{"compound": "HfCrN2", "space_group": "P-6m2", "method": "GGA-PBEsol", "remark": "doubtful", "density of states within about 0.2 eV of the Fermi level [states/eV per atom]": 0.409}
{"compound": "tiemannite (HgSe)", "system": "+1.5% biaxial strain in the (001) plane", "method": "PET-OMAD-S (machine-learned potential)", "remark": "without LO-TO splitting", "highest zone-center phonon [cm-1]": 125, "measured": "unstrained HgSe (F-43m): highest zone-centre phonon = 132 cm⁻¹ (far-infrared reflectivity)"}